Computed values

* PdSn4 (Ccce): PET-OMAD-S (machine-learned potential) ΔH$_{f}$ -0.29 eV per atom [experiment: formation enthalpy -135 kJ/mol]
* Mg$_{3}$CdO$_{4}$ (Pm): MACE-MPA-0 (machine-learned potential) ΔH$_{f}$ -2.34 eV per atom
* WGeSi (Cmcm): PBEsol+SOC (remark: doubtful: it includes the strain energy of another functional's geometry) ΔH$_{f}$ -0.19 eV per atom
* GeTe$_{3}$S (Cm): DFT-LDA (remark: doubtful: it includes the strain energy of another functional's geometry) ΔH$_{f}$ 0.01 eV per atom
* MoTi$_{5}$N$_{6}$ (C2/m): BLYP (remark: doubtful: it includes the strain energy of another functional's geometry) ΔH$_{f}$ -1.63 eV per atom
* fluorite CdF$_{2}$ (Fm$\bar{3}$m): DFT (PBE) ΔH$_{f}$ -2.18 eV per atom [experiment: formation enthalpy -700.4 kJ/mol (C1 (fluorite), 298.15 K)]
* HfSSe (P3m1), free-standing 2D crystal, 1 layer: DFT-LDA (remark: doubtful: it includes the strain energy of another functional's geometry) ΔH$_{f}$ -1.46 eV per atom
* AlGa3Sb2As2 (Fmm2): DFT (PBE) ΔH$_{f}$ -0.24 eV per atom
* δ′-Ti$_{2}$N: DFT (PBE) (remark: doubtful: it includes the strain energy of another functional's geometry) ΔH$_{f}$ -1.32 eV per atom [experiment: Ti2N (P42/mnm): formation enthalpy -397.4 kJ/mol (handbook value quoted as experimental)]
* ZrGe2SiO8 (Cmmm): DFT (PBEsol) ΔH$_{f}$ -2.34 eV per atom
* Bi2Te3 (R-3m), sheet, 1 layer: PET-OMat-S (machine-learned potential) (remark: doubtful: it includes the strain energy of another functional's geometry) ΔH$_{f}$ -0.22 eV per atom
* Co$_{3}$ZnBr$_{8}$, free-standing 2D crystal: DFT (PBEsol) ΔH$_{f}$ -0.53 eV per atom
* ZnMg$_{3}$Se$_{3}$Te (P1): PET-OMat-S+D3(BJ) (machine-learned potential) ΔH$_{f}$ -0.97 eV per atom
* YB$_{6}$ (Pm$\bar{3}$m): optB88-vdW (remark: doubtful: it includes the strain energy of another functional's geometry) ΔH$_{f}$ -0.44 eV per atom
* TiNa$_{2}$O$_{3}$ (C2/c): PW91 (remark: doubtful: it includes the strain energy of another functional's geometry) ΔH$_{f}$ -2.49 eV per atom [experiment: TiNa2O3 (phase not stated): formation enthalpy -1551.6 kJ/mol (298.15 K)]
* fluorite-type Ga$_{2}$Pt (Fm$\bar{3}$m): DFT (PBEsol) ΔH$_{f}$ -0.60 eV per atom
* Bi$_{3}$Se$_{4}$ (R$\bar{3}$m): MACE-MPA-0 (machine-learned potential) (remark: doubtful: it includes the strain energy of another functional's geometry) ΔH$_{f}$ -0.34 eV per atom [experiment: formation enthalpy -204.5 kJ/mol (powder, 298 K, EMF of concentration cells)]
* ZrPbS$_{3}$ (Pnma): DFT-LDA ΔH$_{f}$ -1.27 eV per atom
* CuK$_{5}$Sb$_{2}$ (R$\bar{3}$m): SevenNet-0 (machine-learned potential) ΔH$_{f}$ -0.36 eV per atom
* SnTaS$_{4}$ (P2/m), free-standing 2D crystal, 1 layer: PBE+D3(BJ) ΔH$_{f}$ -0.71 eV per atom
* defect chalcopyrite In$_{2}$CdSe$_{4}$ (I$\bar{4}$): r2SCAN meta-GGA (remark: doubtful: it includes the strain energy of another functional's geometry) ΔH$_{f}$ -0.73 eV per atom
* Al$_{5}$Ga$_{3}$Sb$_{7}$As (P1): DFT (PBEsol) (remark: doubtful: it includes the strain energy of another functional's geometry) ΔH$_{f}$ -0.14 eV per atom
* NbTaMo$_{2}$O$_{8}$ (Cmm2): r2SCAN meta-GGA (remark: doubtful: it includes the strain energy of another functional's geometry) ΔH$_{f}$ -2.47 eV per atom
* Ba6SiGeI4 (Fdd2, #43): PW91 (remark: doubtful: it includes the strain energy of another functional's geometry) ΔH$_{f}$ -1.42 eV per atom